Calculated properties

We ran GGA-PBEsol on tetragonal Fr2NaGaCl5F (I4mm) (remark: doubtful: the cell and its end members may not have kept one structure) and found that its excess enthalpy over a mechanical mixture of Fm-3m Fr2NaGaF6 and Fm-3m Fr2NaGaCl6 is 12.78 meV atom⁻¹.

We ran LDA on tetragonal Al4P3As (I-42m) and found that its theoretical band gap is 1.25 eV.

When hexagonal AuIrO2 (P6_3/mmc) is calculated with PBEsol on HSE06 bands + spin-orbit coupling, the electron mobility (directional average, 300 K) is 130.6 cm² V⁻¹ s⁻¹, the μ_e in the basal plane at 300 K is 128.1 cm² V⁻¹ s⁻¹ and the mobility of electrons parallel to the c axis at T = 300 K is 135.6 cm² V⁻¹ s⁻¹.

When rhombohedral Sr2IrNi (R3m) is calculated with rVV10, the electronic density of states near the Fermi level (within about 0.2 eV) is 1.421 states/eV per atom and the mean carrier speed at the Fermi energy is 1.957 10⁵ m/s.

When orthorhombic NbTi3C4 (Pmmm) is calculated with MACE-MPA-0 (machine-learned potential) (remark: without LO-TO splitting), the highest Γ-point phonon frequency is 692 cm^-1.

We ran HSE on orthorhombic niobium digermanide (NbGe2) (Fddd) and found that its compression modulus is 155 GPa.

When trigonal K2GeH6 (P-3m1) is calculated with GGA-PBEsol, the average volume per atom is 12.3 Å³/atom.

When cubic Ti3Sn (Pm-3m) is calculated with HSE, the lowest optical phonon frequency at Γ (imaginary shown as negative) is 127.3 cm^-1.

We ran r²SCAN on MnFe3Ni2Ge2 (Fmmm) and found that its mean interatomic distance between iron and its 12 nearest neighbouring atoms is 2.575 Å.

We ran GGA-PBEsol on hexagonal CaCuAs (P6_3/mmc) and found that its average volume per atom is 19.4 Å³/atom.

We ran rev-vdW-DF2 on CdInPS (R3m) and found that its theoretical band gap is 0.46 eV.

When trigonal MgHg2Zn3S6 (P3m1) (at 0.5 GPa) is calculated with HSE, the theoretical band gap is 1.86 eV.

We ran PET-OMat-S (machine-learned potential) on hexagonal manganese monogermanide (MnGe) (P6/mmm) (on the lattice of MnSn) and found that its lowest optical phonon frequency at Γ (imaginary shown as negative) is 102.0 cm^-1.

When orthorhombic zirconium germanate (ZrGeO4) (Cmmm) (+1.5% biaxial strain in the (001) plane) is calculated with r²SCAN (remark: without LO-TO splitting), the highest Γ-point phonon frequency is 777 cm^-1. In the lab, unstrained ZrGeO4 (I41/a) shows a highest zone-centre phonon of 802 cm⁻¹ (powder, Raman spectroscopy).

We ran r²SCAN on beta-HgS (F-43m) (-0.5% uniaxial strain along [001]) and found that its lowest optical phonon frequency at Γ (imaginary shown as negative) is 156.7 cm^-1.

When double perovskite NaLa2TaO6 is calculated with SG4, the average volume per atom is 13.7 Å³/atom.